Computed values

- NbTaSe$_{5}$ [#107]: DFT-PBEsol volume 38.9 Å³ per atom
- LiCu3Al4O8 [C2]: HSEsol calculated smallest direct gap 3.051 eV
- nitratine (NaNO3) [R-3c], +1% uniaxial strain along [11-20], other dimensions held: DFT-PBEsol electron effective mass 2.43 electron masses
- Ca$_{3}$NSb [#221]: MACE-MPA-0 (machine-learned potential) volume 23.1 Å³ per atom; vs experiment: volume 22.87 Å³/atom (diffraction)
- AgInO [#67], at 9 GPa: DFT-PBE density of states within about 0.2 eV of the Fermi level 0.109 states/eV per atom
- Pb$_{2}$ZrBa$_{3}$O$_{9}$ [#164]: DFT-r2SCAN (remark: without LO-TO splitting) highest zone-center phonon 749 cm⁻¹
- Zn$_{2}$SrSb$_{2}$ [#164], at 6 GPa: DFT-PBEsol volume 23.8 Å³ per atom; vs experiment: Zn2SrSb2 (P-3m1) at ambient pressure: volume 27.06 Å³/atom (diffraction)
- Nb: vdW-DF-cx density of states within about 0.2 eV of the Fermi level 1.483 states/eV per atom, mean Fermi velocity 5.712 10⁵ m/s
- InGaAl2N4 [P-42m], +6.75% shear strain between [110] and [001]: PBE+D3(BJ) electron effective mass 0.20 electron masses
- theta-Al$_{2}$O$_{3}$ [#12]: GW (G0W0@PBE) calculated smallest direct gap 7.547 eV; vs experiment: Al2O3 (α, R-3c): band gap 8.7 eV (single crystal)
- NbYO$_{4}$ [#65], at 4.5 GPa: MACE-MPA-0 (machine-learned potential) lowest optical phonon at the zone centre (negative if imaginary) -182.0 cm⁻¹
- WHfO$_{5}$ [#107]: DFT-PBE (remark: doubtful) hole mass (harmonic mean over directions) 1.568 m_e